First-principles data

DFT (LDA) run on tetragonal BaSrZrSnO6 (I-4) (remark: doubtful) finished: directional harmonic mean hole mass ⟨1/mh*⟩⁻¹ = 1.859 m0
SevenNet-0 (machine-learned potential) run on cubic Mg2Sn finished: E_f = -0.19 eV per atom; vs measured: formation enthalpy -76.57 kJ/mol (antifluorite, 300 K)
DFT (PBEsol) run on ZrTiSiGe (P21/m), (010) surface, 3.7 Å film finished: average DOS within approximately ±0.2 eV of the Fermi level = 1.049 states/eV per atom
PW91 run on Mg2Sn2As3 (R3m), neutral Mg vacancy (3-fold site), 28-atom cell finished: average DOS within approximately ±0.4 eV of the Fermi level = 0.359 states/eV per atom
HSE06@PBE run on orthorhombic indium gallium phosphide In2GaP3 (100) surface (Imm2), 6.0 Å thick film finished: electron affinity χ = 4.50 eV
DFT (LDA) run on 1T-SnSe2, two-dimensional (2D) nanosheet, 1-layer slab finished: CBM effective mass = 0.32 m0
DFT (PBE) run on 4H-Ge (0001) surface, d_slab = 6.7 Å, hydrogen termination finished: ionization potential (IP) = 4.67 eV
PBE+D4 run on orthorhombic HInO2 (100) surface (Pmn21), 10.0 Å thick film finished: theoretical Eg (direct) = 1.556 eV; vs measured: HInO2 (Pmn21): optical gap 3.7 eV (at an unstated temperature, by diffuse reflectance, on a powder)
PBE+rVV10L run on tetragonal Bi2Ta3NbGe4Sb2 (I4mm) (remark: doubtful: it includes the strain energy of another functional's geometry) finished: E_f = -0.13 eV per atom
optB86b-vdW run on RhO2 (P42/mnm), In substituting for Rh, 1 in 8 finished: average DOS within approximately ±0.4 eV of the Fermi level = 0.581 states/eV per atom
DFT (PBE) run on orthorhombic Nb2CTe (100) surface (Imm2), 6.4 Å thick film finished: E_surf = 0.74 J/m²
PBE+D3 run on trigonal ordered In0.5Al0.5N (11-20) surface (P3m1), 5.0 Å thick film finished: electron affinity χ = 4.43 eV
DFT (PBEsol) run on CaAgCoAs2 (I-4m2), (100) surface, 4.1 Å film finished: E_surf = 0.67 J/m²
PET-OMAD-S (machine-learned potential) run on hexagonal Hf-Li-Ga compound HfLiGa (11-20) surface (P-6m2), 4.4 Å thick film finished: E_surf = 1.21 J/m²
PBEsol+D3 run on orthorhombic NaOH (Pbcm), neutral Li interstitial, simulation box of 24 atoms finished: theoretical maximum bandgap in the neighbourhood of the Fermi energy = 3.307 eV, theoretical HOMO-LUMO gap = 0.000 eV
rSCAN run on HgZnSSe (P3m1), (11-20) surface, 6.1 Å film finished: ionization potential (IP) = 6.13 eV
DFT (PBE) run on monoclinic Ru2Ni2SnGeSi2 (Pm) finished: bulk modulus K = 156 GPa
DFT (r2SCAN) run on tetragonal lead tin selenide PbSn4Se5 (110) surface (I4/mmm), 6.0 Å thick film finished: ionization potential (IP) = 4.24 eV
HSEsol run on tetragonal potassium palladium chloride K2PdCl4 (P4/mmm), with +0.75% equibiaxial strain applied parallel to (001) (remark: doubtful) finished: theoretical maximum bandgap in the neighbourhood of the Fermi energy = 3.179 eV; vs measured: unstrained K2PdCl4 (P4/mmm): optical gap 1.83 eV (single crystal, 8 K, optical absorption)
DFT (PBE) run on tetragonal iron oxide Fe3O4 (I41/amd), Ga substituting for Fe (4-fold site), 1 out of 12 (remark: not the ground state) finished: maximum local spin moment = 3.906 μ_B
DFT (LDA) run on rhombohedral InAlNSb (R3m), Si substituting for N, 1 out of 7 finished: average DOS within approximately ±0.4 eV of the Fermi level = 0.222 states/eV per atom
DFT (LDA) run on Bi3SbSe3Te3, As substituting for Se (next to 3 Bi) in a sheet, 1 out of 6 (remark: doubtful) finished: work function Φ = 5.55 eV
DFT (LDA) run on orthorhombic Pt-Ag-Cu compound PtAgCu2 (Pmm2) (remark: doubtful: it includes the strain energy of another functional's geometry) finished: E_f = 0.05 eV per atom
PBE+D3(BJ) run on monoclinic ordered WS0.5Se1.5 (C2/m), Cl substituting for Se (site 2 of 3), doped with 16.7% chlorine finished: lattice parameter along the a axis = 26.07 Å, lattice constant b = 3.222 Å, lattice parameter c = 5.573 Å, mean distance between the dopant and its 3 nearest neighbours = 2.542 Å, volumetric strain based on volume per atom = -0.789 %
DFT (PBEsol) run on tetragonal ZrSiS (P4/nmm), neutral Si vacancy, 24-atom cell, chemical potentials of the pure elements finished: formation energy = 2.19 eV
DFT (r2SCAN) run on tetragonal tantalum arsenide TaAs (100) surface (I41md), 6.9 Å thick film finished: mean distance to the closest neighbouring atom = 2.556 Å, film thickness measured between the outermost atomic centers = 5.572 Å, smallest interatomic separation = 2.447 Å
DFT (PBE) run on t-HfO2 (100) surface, 8.9 Å thick film finished: electron affinity χ = 1.78 eV; vs measured: HfO2 (phase not stated): electron affinity 2.7 eV
DFT (PBE) run on hexagonal WSiC2 (P63mc) finished: bulk modulus K = 220 GPa
MACE-MPA-0 (machine-learned potential) run on hexagonal La2SSe2 (P-6m2), neutral La vacancy (3-fold site), 35-atom cell, chemical potentials of the pure elements finished: formation energy = 5.22 eV
DFT (PBE) run on orthorhombic lanthanum nickel carbide LaNiC2 (Amm2) finished: average DOS within approximately ±0.2 eV of the Fermi level = 0.524 states/eV per atom, mean Fermi speed = 2.858 10⁵ m/s
WC run on alpha-Cr finished: average DOS within approximately ±0.2 eV of the Fermi level = 0.698 states/eV per atom, mean Fermi speed = 5.309 10⁵ m/s
DFT (PBEsol) run on GeSiN2O, thin (100)-oriented layer, film thickness ~10 Å, plane indexed on the ordered lattice finished: ionization potential (IP) = 6.79 eV